DFT results

When Au3 Pd3 Sn2 (R-3m) is calculated with PBEsol, the atomic volume is 17 Å³/atom.
We ran r²SCAN+D3(BJ) on Sn2ZnO3 (P4/nmm) (at 0.5 GPa) and found that its atomic volume is 17 Å³/atom.
Measurements on unstrained Al (Fm-3m) find a volume of 16.41 Å³/atom (diffraction). When Al (-1% uniaxial deformation along [111]) is calculated with PET-OMAD-S (machine-learned potential), the atomic volume is 16 Å³/atom.
When unstrained HgPSe3 (C2/c) is measured, the volume is 25.06 Å³/atom (diffraction). When HgPSe3 (C2/m) (-1% biaxial strain in the (001) plane) is calculated with PBE+D3(BJ), the atomic volume is 25 Å³/atom.